Simulation summary

Q: What does DFT (PBE) give for Nd3Fe2CoAl6 (R-3m)?
A: The unit-cell parameter a is 5.533 Å and the c-axis length is 25.25 Å.

Task: estimate the PET-MAD-S 1.6 (machine-learned potential) result for Mg2TiSnO6 (R3) (-3.6% isotropic strain within the (10-10) plane).
Answer: strain energy 26.87 meV atom⁻¹ and average in-plane normal stress (+ tensile, − compressive) -11.47 GPa

Q: What does PBE+D3(BJ) give for Cu4NH (P-43m)?
A: The volume per atom is 10.8 Å3/atom.

Task: estimate the DFT (PBEsol) result for MnO (R-3m) (-1% [11-20] uniaxial strain).
Answer: net magnetization 0.00 μ_B/atom

Q: What does DFT (PBEsol) give for HfSnSi2O8 (I-4m2)?
A: The CBM effective mass is 0.41 m_e.

Q: What does rev-vdW-DF2 give for SnCdS2 (P4mm) (remark: doubtful)?
A: The DOS within ~0.2 eV of E_F is 0.130 states/eV per atom.

Q: What does PET-OMat-S (machine-learned potential) give for In3Ga2AlN6 (P3m1)?
A: The C44 is 60.79 GPa.

Q: What does PBE0 give for LiCl (P63mc) (ε = +1.6% along [0001], all other strain components zero)?
A: The theoretical E_gap is 8.01 eV.
In the lab, unstrained LiCl (rock salt, Fm-3m) shows a band gap of 9.4 eV (mostly low-temperature values).

Q: What does DFT (PBE) give for Chevrel-phase Mo6TlSe8 (remark: doubtful: it includes the strain energy of another functional's geometry)?
A: The ΔH_f is -0.52 eV per atom.

Task: estimate the WC result for LaYO3 (P3m1) (remark: doubtful: it includes the strain energy of another functional's geometry).
Answer: ΔH_f -3.50 eV per atom

Q: What does r2SCAN meta-GGA give for B4N3P (Cm) (biaxially strained by +1.5% in the (001) plane, cell otherwise fixed)?
A: The m_h* (harmonic average over directions) is 0.359 m_e, the strain energy is 6.977 meV atom⁻¹ and the average in-plane normal stress (+ tensile, − compressive) is 10.38 GPa.

Task: estimate the PET-OMat-S (machine-learned potential) result for NiAg3 (Pmm2).
Answer: volume per atom 16.0 Å3/atom

Task: estimate the DFT (PBE) result for Ba2PbTiO6 (Fm-3m).
Answer: calculated density 7.153 g cm⁻³, average nearest-neighbor distance ⟨d_NN⟩ 2.197 Å, unit-cell parameter a 8.344 Å and average of the 6 shortest interatomic distances from the Pb site 2.190 Å

Q: What does MACE-MPA-0+D3(BJ) (machine-learned potential) give for LaPb2NbO6 (Amm2)?
A: The volume per atom is 17.8 Å3/atom.

Q: What does DFT-LDA give for Mg2ZnO3 (P-3m1) (-1.2% isotropic strain within the (0001) plane)?
A: The strain energy is 3.323 meV atom⁻¹ and the average in-plane normal stress (+ tensile, − compressive) is -4.867 GPa.

Task: estimate the DFT (PBEsol) result for Hg2Ga (P-62m).
Answer: DOS within ~0.2 eV of E_F 0.361 states/eV per atom

Task: estimate the DFT (PBE) result for GaAlP2 (Pmn21) (-3% biaxial strain in the (001) plane).
Answer: strain energy 16.48 meV atom⁻¹ and average in-plane normal stress (+ tensile, − compressive) -4.265 GPa

Q: What does DFT (PBEsol) give for BaAl2ZrO6 (R32)?
A: The CBM effective mass is 1.07 m_e.

Q: What does DFT-LDA give for MnCdNF (P-6m2) (5 GPa) (remark: doubtful)?
A: The DOS within ~0.2 eV of E_F is 0.097 states/eV per atom and the spin polarization ratio near the Fermi energy is 36.20 %.

Q: What does PBE+D3(BJ) give for SnGeS2Te2 (Pm) (at 6 GPa)?
A: The DOS within ~0.2 eV of E_F is 0.420 states/eV per atom.

Task: estimate the DFT (PBEsol) result for wurtzite AlN (P63mc) (+1.6% uniaxial strain along [11-20]).
Answer: strain energy 2.520 meV atom⁻¹ and σ (uniaxial, tension positive) 4.870 GPa

Task: estimate the HSE06 hybrid DFT result for Ruddlesden-Popper Sr2TiO4 (+2% isotropic strain within the (110) plane).
Answer: theoretical E_gap 3.39 eV
As measured, unstrained Sr2TiO4 (K2MgF4-type layered perovskite, I4/mmm) has a band gap of 3.46 eV (powder, diffuse reflectance spectroscopy).

Task: estimate the PET-OMat-S (machine-learned potential) result for Sr2CuCrO4 (P4/mmm) (remark: not the ground state).
Answer: C44 45.58 GPa

Q: What does DFT (PBEsol) give for marcasite-type NiSb2 (+1.6% isotropic strain within the (010) plane)?
A: The min. optical phonon freq. at Γ (imag. as negative) is 82.55 cm-1.